Computed values

Crystal; Symmetry; Case; Functional; Calculated smallest direct gap [eV]; measured
HfGeO4; Cmmm; (1 0 0)-oriented surface, d_slab = 12.9 Å; LDA; 1.224; -
CsCl-type CsH; Pm-3m; (1 1 0)-oriented surface, d_slab = 5.4 Å; PBEsol; 2.655; CsH (Fm-3m): band gap 4.4 eV (at zero pressure)
rutile GeO2; -; -; PBE0@PBE; 4.301; optical gap 5.35 eV (rutile, direct-allowed transition)
HgCd5Se3Te3; Cm; (0 1 0)-oriented surface, d_slab = 13.4 Å; r2SCAN; 1.237; -
LuRbOS; R3m; (11-20)-oriented surface, d_slab = 5.5 Å; PBE+D3(BJ); 1.996; -
alpha-quartz SiO2; P3121; (0001) surface, 9.2 Å film; PBEsol; 3.621; bulk SiO2 (P42/mnm): optical gap 8.75 eV (single crystal, 290 K, optical absorption threshold)
diamond-cubic Ge; -; (0 0 1)-oriented surface, slab thickness 5.8 Å, H-passivated; PBEsol; 1.842; -
Ge2Bi2Se5; P-3m1; sheet, 2-layer stack; rev-vdW-DF2; 0.424; -